rhombohedral Rb$_{2}$Ta$_{3}$MoO$_{12}$ (R-3m); DFT-r2SCAN; volume 16 Å3/atom
tetragonal ScMnPd$_{2}$ (P4/mmm); DFT-r2SCAN; volume 16 Å3/atom
Rb3Se4U (P2/c, monoclinic); r2SCAN+rVV10; volume 35 Å3/atom
Sr3La3Sn4 (Amm2); DFT-r2SCAN; volume 35 Å3/atom
hexagonal La$_{4}$MgSi$_{3}$O$_{13}$ (P6$_{3}$); DFT-r2SCAN; volume 13 Å3/atom
trigonal CsYMgI$_{6}$ (P312); r2SCAN+rVV10; volume 48 Å3/atom
tetragonal Mg$_{2}$ZrIn$_{4}$Sn (I4/mmm); DFT-r2SCAN; volume 23 Å3/atom
monoclinic Li$_{3}$NiCoMnO$_{6}$ (C2); r2SCAN+U; volume 8 Å3/atom
tetragonal Ce$_{3}$PuO$_{4}$Cl$_{4}$ (P4mm); r2SCAN+U; volume 19 Å3/atom
orthorhombic CaCo$_{2}$PtSi$_{2}$ (Imma); DFT-r2SCAN; volume 14 Å3/atom
tetragonal Rb$_{3}$TlF$_{6}$ (I4/mmm); DFT-r2SCAN; volume 23 Å3/atom [measured: volume = 20.11 Å³/atom (diffraction)]
Cs3Ca2PuCl9 (P-3m1); r2SCAN+U; volume 33 Å3/atom
monoclinic Pd$_{6}$Pt$_{3}$Cu (P2$_{1}$/m); DFT-r2SCAN; volume 15 Å3/atom
TaGa3 (Imm2); DFT-r2SCAN; volume 16 Å3/atom [measured: TaGa3 (I4/mmm): volume = 16.05 Å³/atom (diffraction)]
Y3Au2Al7 (Cmmm); DFT-r2SCAN; volume 20 Å3/atom
hexagonal Mg$_{2}$Cr$_{3}$O$_{8}$ (P6$_{3}$mc); r2SCAN+U; volume 10 Å3/atom
trigonal PaSc$_{2}$Os$_{3}$ (P-3m1); DFT-r2SCAN; volume 18 Å3/atom
Ba6AsSe2Br3 (C2/m); r2SCAN+rVV10; volume 36 Å3/atom
monoclinic NbWSeS$_{3}$ (Pm); r2SCAN+rVV10; volume 19 Å3/atom
tetragonal Ta$_{4}$Ru$_{5}$Sn (P4/mmm); DFT-r2SCAN; volume 16 Å3/atom
monoclinic Sr$_{3}$CuGe$_{3}$ (C2/m); DFT-r2SCAN; volume 26 Å3/atom
orthorhombic Mg$_{2}$GaCrN$_{4}$ (Pmn2$_{1}$); DFT-r2SCAN; volume 12 Å3/atom
hexagonal La$_{3}$Mg$_{3}$IrPd$_{2}$ (P-62m); DFT-r2SCAN; volume 24 Å3/atom
tetragonal La$_{2}$Zn$_{4}$InGa$_{3}$ (P-4m2); DFT-r2SCAN; volume 20 Å3/atom
clinoatacamite Cu$_{2}$(OH)$_{3}$Cl; DFT-r2SCAN; volume 10 Å3/atom [measured: volume = 10.45 Å³/atom (diffraction)]
Zr2Rh5GaB2 (P4/mbm); DFT-r2SCAN; volume 13 Å3/atom
tetragonal Tb$_{2}$MgPd$_{2}$ (P4/mbm); DFT-r2SCAN; volume 22 Å3/atom [measured: volume = 22.13 Å³/atom (diffraction)]
monoclinic C$_{12}$H$_{16}$CaCl$_{2}$N$_{4}$O$_{4}$ (C2/c); r2SCAN+rVV10; volume 10 Å3/atom
C4H8N2O2 (Pbca); r2SCAN+rVV10; volume 8 Å3/atom [measured: volume = 8.46 Å³/atom (113 K, diffraction)]
RuZn13 (C2/m); DFT-r2SCAN; volume 14 Å3/atom
monoclinic Sc$_{2}$OI$_{3}$ (C2/m); r2SCAN+rVV10; volume 29 Å3/atom
Au6ZnGa (P-1); DFT-r2SCAN; volume 18 Å3/atom